{"formula": "La2MnPt3As4", "sg": "P-4m2", "case": "no spin", "xc": "WC", "calculated band gap Eg [eV]": 0.00}
{"formula": "Fe9Ge", "sg": "No. 12", "case": "[001] axis strained uniaxially by +2.4%", "xc": "MACE-MPA-0 (machine-learned potential)", "cell volume per atom [Å^3/atom]": 12.1}
{"formula": "CoCuAl", "sg": "No. 156", "xc": "HSE06 hybrid DFT", "calculated band gap Eg [eV]": 0.00}
{"formula": "tetragonal CHN", "sg": "I4mm", "case": "at 2 GPa", "xc": "rVV10", "cell volume per atom [Å^3/atom]": 10.9}
{"formula": "rock-salt RbF", "sg": "Fm-3m", "case": "-1% uniaxial strain along [001]", "xc": "vdW-DF-C09", "calculated band gap Eg [eV]": 5.76, "experiment": "unstrained RbF (Fm-3m): band gap 10.3 eV"}
{"formula": "Ge3Si4C3", "sg": "No. 8", "case": "+1.5% equibiaxial strain in (100), other strain components zero", "xc": "HSE06 hybrid DFT", "average DOS within approximately ±0.2 eV of the Fermi level [states/eV per atom]": 0.074, "energy relative to the unstrained structure [meV per atom]": 5.769, "average in-plane stress (σxx + σyy)/2 (tensile > 0) [GPa]": 4.030}
{"formula": "LaGdNi4Ga2", "sg": "No. 187", "case": "at p = 8 GPa", "xc": "HSE06 hybrid DFT", "total magnetic moment per atom [μB/atom]": 0.90}
{"formula": "C4H5N3O5", "sg": "No. 2", "xc": "RS-DDH", "calculated band gap Eg [eV]": 4.94}
{"formula": "MnNb2S4Se2", "sg": "P3m1", "case": "spins ferromagnetic", "xc": "DFT-LDA", "average DOS within approximately ±0.4 eV of the Fermi level [states/eV per atom]": 0.737, "spin polarization ratio near the Fermi energy [%]": -1.48, "maximum site-projected spin moment [μ_B]": 2.304}
{"formula": "Hf6Bi2As", "sg": "No. 189", "xc": "optB88-vdW", "remark": "doubtful: it includes the strain energy of another functional's geometry", "E_f [eV atom⁻¹]": -0.30}
{"formula": "Hf2TiO", "sg": "No. 9", "xc": "PBEsol+DMFT", "calculated band gap Eg [eV]": 0.00}
{"formula": "EuSn2Si2", "sg": "No. 105", "xc": "PBE+U", "cell volume per atom [Å^3/atom]": 27.8}
{"formula": "PtCo4Pd", "sg": "P3m1", "case": "on the lattice of FeCo4Pd", "xc": "r2SCAN meta-GGA", "total magnetic moment per atom [μB/atom]": 1.32}
{"formula": "Cu2NiSn", "sg": "No. 123", "case": "[110] axis strained uniaxially by -3%", "xc": "HSE06 hybrid DFT", "calculated band gap Eg [eV]": 0.00}
{"formula": "wurtzite-stannite Cu2ZnGeSe4", "case": "at the lattice parameters of Cu2ZnSiSe4", "xc": "r2SCAN meta-GGA", "calculated band gap Eg [eV]": 0.31, "experiment": "unstrained Cu2ZnGeSe4 (tetragonal): band gap 1.63 eV"}
{"formula": "C4H4N6S2", "sg": "No. 15", "case": "at p = 2 GPa", "xc": "HSE06+D3(BJ)", "cell volume per atom [Å^3/atom]": 10.4, "experiment": "C4H4N6S2 (C2/c) at ambient pressure: volume 11.82 Å³/atom (293 K, diffraction)"}
{"formula": "Nb3CrAl2C2", "sg": "No. 156", "xc": "SevenNet-0 (machine-learned potential)", "bulk modulus [GPa]": 172}
{"formula": "C14H24N2NiO15P4", "sg": "No. 15", "case": "at p = 2 GPa", "xc": "rVV10", "remark": "doubtful", "longest O–X distance (X = first-shell neighbor) [angstrom]": 1.787}
{"formula": "NiTiO3", "sg": "No. 155", "case": "(0001)-plane biaxial strain: -1.5%", "xc": "HSE06 hybrid DFT", "remark": "not the ground state", "calculated band gap Eg [eV]": 2.94}
{"formula": "LiHf2Cl6", "sg": "No. 162", "xc": "HSE06 hybrid DFT", "average DOS within approximately ±0.2 eV of the Fermi level [states/eV per atom]": 0.561}
{"formula": "TlGeTe3", "sg": "No. 11", "case": "at p = 0.5 GPa", "xc": "DFT (PBEsol)", "remark": "doubtful: the cells may differ in a second way, such as a distortion that only some of them made, so their differences needn't come from the stated change", "cell volume per atom [Å^3/atom]": 29.0}
{"formula": "ZrNi2As2", "sg": "No. 139", "case": "at the lattice parameters of ZrNi2P2", "xc": "MS-PBEl", "average DOS within approximately ±0.2 eV of the Fermi level [states/eV per atom]": 0.378}
{"formula": "WRu3CoSi5", "sg": "No. 99", "xc": "DFT (PBEsol)", "average DOS within approximately ±0.2 eV of the Fermi level [states/eV per atom]": 0.476}
{"formula": "SrZn2F6", "sg": "No. 12", "xc": "DFT (PBEsol)", "remark": "doubtful", "directionally averaged hole effective mass (harmonic mean) [m_0]": 5.335}
{"formula": "Mn2Ni2PdCu", "sg": "No. 139", "case": "I4/mmm-ordered, unlike-pair fraction 56%", "xc": "DFT (PBEsol)", "average DOS within approximately ±0.4 eV of the Fermi level [states/eV per atom]": 0.637, "spin polarization ratio near the Fermi energy [%]": -1.85, "maximum site-projected spin moment [μ_B]": 3.478, "energy difference ΔE with respect to the I4/mmm arrangement having 67% dissimilar-atom pairs [meV per atom]": 4.431}
{"formula": "C14H24Ge2", "sg": "No. 12", "xc": "r2SCAN+D3(BJ)", "remark": "doubtful", "directionally averaged hole effective mass (harmonic mean) [m_0]": 2.684}
{"formula": "KAg3ZnC6N6", "sg": "P312", "xc": "DFT (PBEsol)", "remark": "doubtful: it relaxed to a cell whose proportions differ from the given one's by over 8%", "average electron effective mass [m_0]": 0.48}
{"formula": "Sc4CoCu3", "sg": "No. 123", "xc": "r2SCAN meta-GGA", "remark": "doubtful", "maximum site-projected spin moment [μ_B]": 1.321}
{"formula": "La6UO12", "sg": "No. 148", "case": "(0001)-plane biaxial strain: +1.5%", "xc": "PET-MAD-S 1.6+D3(BJ) (machine-learned potential)", "cell volume per atom [Å^3/atom]": 16.6, "experiment": "unstrained La6UO12 (R-3): volume 16.62 Å³/atom (diffraction)"}
{"formula": "K3TeO4F", "sg": "No. 215", "xc": "optB88-vdW", "calculated minimum direct band gap [eV]": 3.139}
{"formula": "Fe4Pd3Ni", "sg": "No. 139", "case": "(001)-plane biaxial strain: +1.6%", "xc": "PBEsol+DMFT", "largest paramagnetic-state d-shell local moment at long times [μ_B]": 2.639, "maximum equal-time d-shell moment [μ_B]": 2.828}
{"formula": "cristobalite-type GeO2", "sg": "No. 92", "xc": "DD-RSH-CAM", "calculated band gap Eg [eV]": 7.84, "experiment": "GeO2 (rutile, P42/mnm): band gap 4.68 eV"}